Within WC, AlB2-type hafnium diboride is found to have a calculated band gap of 0.00 eV. Measurements on it find a band gap of 0 eV (a metal, no gap).

The (11-20) surface of MgGeN2 [P3m1] (4.8 Å film) was studied in HSE06@PBE, where its calculated band gap equals 2.02 eV. In the lab, MgGeN2 (Pna21) shows a band gap of 4.28 eV (film, optical transmittance).

Within PBE0, bismuth trisulfide [C2/m] is found to have a calculated band gap of 1.77 eV. Experiment gives Bi2S3 (phase not stated) a band gap of 1.3 eV (direct, approximate).

The (010) facet of MgZn3O4 [Cm] (8.1 Å slab) was studied in RPBE, where its calculated band gap equals 2.03 eV. In the lab, MgZn3O4 (alloy, P63mc) shows a band gap of 3.83 eV (film, optical absorption).

The (10-10) surface of Zr3C2N [P-31m] (4.9 Å film) was studied in r²SCAN, where its calculated band gap equals 0.00 eV.

Within PBE, orthorhombic perovskite strontium hafnium oxide [Pnma] is found to have a calculated band gap of 4.39 eV. When SrHfO3 (Pnma) is measured, the band gap is 6.1 eV (film, spectroscopic ellipsometry).

Within PBE, the (100) facet of magnesia [P4_2/mnm] (5.6 Å slab) is found to have a calculated band gap of 3.83 eV. In experiments on bulk MgO (Fm-3m), the band gap is 7.77 eV.

The (11-20) surface of Hg2PBr [R3m] (6.5 Å film) was studied in PBE, where its calculated band gap equals 1.83 eV.

An atomically thin sheet of HfZrSe4 [C2/m] (N = 4 layers) was studied in HSE06, where its calculated band gap equals 0.89 eV.

The (110) surface of zinc-blende NbN [F-43m] (8.4 Å film) was studied in r²SCAN, where its calculated band gap equals 0.00 eV. Experimentally, bulk NbN (Fm-3m) has a band gap of 0 eV (a metal, no gap).

Within WC, the (111) facet of elemental iron [Fm-3m] (7.9 Å slab) (remark: doubtful) is found to have a calculated band gap of 0.00 eV. Experimentally, bulk Fe (Im-3m) has a band gap of 0 eV (a metal, no gap).

Within LDA (VWN), the (111) facet of fluorite-type cobalt disilicide (12.4 Å slab) is found to have a calculated band gap of 0.00 eV.

Within PBEsol, the (001) facet of diiron arsenide [P4/nmm] (11.5 Å slab) is found to have a calculated band gap of 0.00 eV. As measured, bulk Fe2As (P4/nmm) has a band gap of 0 eV (metallic, no gap).

Within HSE06@PBE, boron nitride [P-6m2] is found to have a calculated band gap of 5.65 eV. Measurements on BN (P-6m2) find an optical gap of 6.04 eV (deep-UV cryogenic micro-photoluminescence of the exciton).

Within PBEsol, TiHfCN [P4/mmm] is found to have a calculated band gap of 0.00 eV.

Within PBEsol, the (100) facet of YInN2 [P4/nmm] (5.2 Å slab) is found to have a calculated band gap of 0.00 eV.